{"compound": "TaMnN₂", "space_group": "Cmcm", "method": "DFT-r2SCAN", "largest site-resolved magnetic moment [μB]": 3.44, "spontaneous magnetization [T]": 0.00, "magnitude of the spin polarisation of the Fermi-level density of states [%]": 0.00, "min(E_non-FM) − EFM [meV per magnetic atom]": -47}
{"compound": "Sc₇CuO₁₂", "space_group": "R3̄", "method": "DFT-r2SCAN", "remark": "the magnetic order is undecided", "largest site-resolved magnetic moment [μB]": 1.03, "spontaneous magnetization [T]": 0.10, "min(E_non-FM) − EFM [meV per magnetic atom]": 0.0}
{"compound": "CuFeO₅P", "space_group": "Pnma", "method": "r²SCAN+U", "largest site-resolved magnetic moment [μB]": 3.91, "spontaneous magnetization [T]": 0.00, "min(E_non-FM) − EFM [meV per magnetic atom]": -57}
{"compound": "Mn13(As3O6)4(OH)14", "space_group": "P-1", "method": "r²SCAN+U+rVV10", "remark": "the magnetic order is undecided", "largest site-resolved magnetic moment [μB]": 4.25, "spontaneous magnetization [T]": 0.05, "min(E_non-FM) − EFM [meV per magnetic atom]": -5}
{"compound": "MnFe4NiAl4", "space_group": "R3m", "method": "DFT-r2SCAN", "largest site-resolved magnetic moment [μB]": 3.31, "spontaneous magnetization [T]": 1.22, "magnitude of the spin polarisation of the Fermi-level density of states [%]": 50, "min(E_non-FM) − EFM [meV per magnetic atom]": 13}
{"compound": "Ta₂Ti₂CrAlO₁₂", "space_group": "Cmmm", "method": "DFT-HSE06", "largest site-resolved magnetic moment [μB]": 2.44, "min(E_non-FM) − EFM [meV per magnetic atom]": -3}
{"compound": "AlOsCoMn", "space_group": "F4̄3m", "method": "DFT-r2SCAN", "largest site-resolved magnetic moment [μB]": 3.10, "spontaneous magnetization [T]": 0.00, "magnitude of the spin polarisation of the Fermi-level density of states [%]": 0.00, "min(E_non-FM) − EFM [meV per magnetic atom]": -117}
{"compound": "Pd₁₁Ba₈", "space_group": "R3̄m", "method": "DFT-r2SCAN", "remark": "the magnetic order is undecided", "largest site-resolved magnetic moment [μB]": 0.12, "spontaneous magnetization [T]": 0.03, "magnitude of the spin polarisation of the Fermi-level density of states [%]": 28}
{"compound": "Sr3LaAl2Ta2O12", "space_group": "P-4m2", "method": "DFT-r2SCAN", "remark": "the magnetic order is undecided", "largest site-resolved magnetic moment [μB]": 0.16, "spontaneous magnetization [T]": 0.05, "magnitude of the spin polarisation of the Fermi-level density of states [%]": 79}
{"compound": "Ir₃Sr₂O₈", "space_group": "C2/m", "method": "r²SCAN+rVV10", "largest site-resolved magnetic moment [μB]": 0.40, "spontaneous magnetization [T]": 0.00}
{"compound": "infinite-layer CuCaO₂", "expt.": "ordered moment = 0.51 μB (for Cu)", "method": "r²SCAN+U", "largest site-resolved magnetic moment [μB]": 0.55, "spontaneous magnetization [T]": 0.00}
{"compound": "Mn5O8", "space_group": "P4332", "expt.": "Mn5O8 (C2/m): ordered moment = 3.8 μB (for Mn, give or take 0.2, the largest of three sites, at 9 K, by neutron diffraction, on a powder)", "method": "r²SCAN+U", "largest site-resolved magnetic moment [μB]": 3.96, "spontaneous magnetization [T]": 0.73, "min(E_non-FM) − EFM [meV per magnetic atom]": -4}
{"compound": "Al₃ZnCu₂PdRh", "space_group": "P4mm", "method": "DFT-r2SCAN", "largest site-resolved magnetic moment [μB]": 0.14, "spontaneous magnetization [T]": 0.02, "magnitude of the spin polarisation of the Fermi-level density of states [%]": 9}
{"compound": "Cu₂AlSi₄O₁₂H", "space_group": "P1", "method": "r²SCAN+U+rVV10", "remark": "the magnetic order is undecided", "largest site-resolved magnetic moment [μB]": 0.71, "spontaneous magnetization [T]": 0.11, "min(E_non-FM) − EFM [meV per magnetic atom]": 0.0}
{"compound": "SnIn₂₆MoP₂₆", "space_group": "F4̄3m", "method": "r²SCANh", "remark": "the magnetic order is undecided", "largest site-resolved magnetic moment [μB]": 1.88, "spontaneous magnetization [T]": 0.02}
{"compound": "Mn₄Ho₈Ba₅O₂₁", "space_group": "I4/m", "method": "r²SCAN+U", "remark": "4f moments left out", "largest site-resolved magnetic moment [μB]": 3.96, "spontaneous magnetization [T]": 0.00, "min(E_non-FM) − EFM [meV per magnetic atom]": -5}
{"compound": "Cu₃B₂O₆", "space_group": "Cmmm", "method": "r²SCAN+U+rVV10", "largest site-resolved magnetic moment [μB]": 0.74, "spontaneous magnetization [T]": 0.00, "min(E_non-FM) − EFM [meV per magnetic atom]": -17}
{"compound": "Al₂RhFe", "space_group": "I4/mmm", "method": "DFT-r2SCAN", "largest site-resolved magnetic moment [μB]": 2.16, "spontaneous magnetization [T]": 0.00, "magnitude of the spin polarisation of the Fermi-level density of states [%]": 0.00, "min(E_non-FM) − EFM [meV per magnetic atom]": -119}
{"compound": "SrN2", "space_group": "I4/mmm", "method": "r²SCAN+rVV10", "largest site-resolved magnetic moment [μB]": 0.26, "spontaneous magnetization [T]": 0.00, "min(E_non-FM) − EFM [meV per magnetic atom]": -60}
{"compound": "La4Mn3O12", "space_group": "P21/c", "method": "DFT-r2SCAN", "largest site-resolved magnetic moment [μB]": 2.43, "spontaneous magnetization [T]": 0.00, "min(E_non-FM) − EFM [meV per magnetic atom]": -19}
{"compound": "AuCoFe₂", "space_group": "P4/nmm", "method": "DFT-r2SCAN", "remark": "the magnetic order is undecided", "largest site-resolved magnetic moment [μB]": 3.15, "spontaneous magnetization [T]": 1.73, "magnitude of the spin polarisation of the Fermi-level density of states [%]": 59, "min(E_non-FM) − EFM [meV per magnetic atom]": 2}
{"compound": "FeRbO₃", "space_group": "Pnma", "method": "r²SCAN+U", "largest site-resolved magnetic moment [μB]": 2.21, "spontaneous magnetization [T]": 0.00, "min(E_non-FM) − EFM [meV per magnetic atom]": -45}
{"compound": "LiNbO3-type lead nickelate", "method": "DFT-HSE06", "largest site-resolved magnetic moment [μB]": 1.69, "spontaneous magnetization [T]": 0.00, "min(E_non-FM) − EFM [meV per magnetic atom]": -35}
{"compound": "GdLiSe₂", "space_group": "R3̄m", "method": "r²SCAN+rVV10", "largest site-resolved magnetic moment [μB]": 6.98, "spontaneous magnetization [T]": 0.00, "min(E_non-FM) − EFM [meV per magnetic atom]": -1.4}
{"compound": "BaTi2AlO", "space_group": "P4/nmm", "method": "DFT-r2SCAN", "remark": "the magnetic order is undecided", "largest site-resolved magnetic moment [μB]": 1.06, "spontaneous magnetization [T]": 0.00, "magnitude of the spin polarisation of the Fermi-level density of states [%]": 0.00, "min(E_non-FM) − EFM [meV per magnetic atom]": -1}
{"compound": "Cd₃Ti", "space_group": "P6̄m2", "method": "r²SCAN+rVV10", "largest site-resolved magnetic moment [μB]": 1.07, "spontaneous magnetization [T]": 0.21, "magnitude of the spin polarisation of the Fermi-level density of states [%]": 9, "min(E_non-FM) − EFM [meV per magnetic atom]": 6.6}
{"compound": "Pt₆MgU", "space_group": "P4/mmm", "method": "DFT-r2SCAN", "largest site-resolved magnetic moment [μB]": 1.07, "spontaneous magnetization [T]": 0.00, "magnitude of the spin polarisation of the Fermi-level density of states [%]": 0.00, "min(E_non-FM) − EFM [meV per magnetic atom]": -66}
{"compound": "SnPtCoMn", "space_group": "P4/nmm", "method": "DFT-r2SCAN", "largest site-resolved magnetic moment [μB]": 3.85, "spontaneous magnetization [T]": 1.06, "magnitude of the spin polarisation of the Fermi-level density of states [%]": 25, "min(E_non-FM) − EFM [meV per magnetic atom]": 43}
{"compound": "Cu₂IrLa₄Si₃HCl", "space_group": "R3m", "method": "DFT-r2SCAN", "largest site-resolved magnetic moment [μB]": 0.14, "spontaneous magnetization [T]": 0.02, "magnitude of the spin polarisation of the Fermi-level density of states [%]": 22, "min(E_non-FM) − EFM [meV per magnetic atom]": 19.2}
{"compound": "Ni₃CuBi₇AsO₂₄", "space_group": "Cmme", "method": "r²SCAN+U", "remark": "the magnetic order is undecided", "largest site-resolved magnetic moment [μB]": 1.69, "spontaneous magnetization [T]": 0.04, "magnitude of the spin polarisation of the Fermi-level density of states [%]": 56, "min(E_non-FM) − EFM [meV per magnetic atom]": -7}
{"compound": "Mo₃InO₆", "space_group": "P1", "method": "DFT-r2SCAN", "largest site-resolved magnetic moment [μB]": 0.54, "spontaneous magnetization [T]": 0.00}
{"compound": "MoTi₂Zr₄PaSe₁₆", "space_group": "C2/m", "method": "r²SCAN+rVV10", "remark": "the magnetic order is undecided", "largest site-resolved magnetic moment [μB]": 1.86, "spontaneous magnetization [T]": 0.06, "min(E_non-FM) − EFM [meV per magnetic atom]": -3}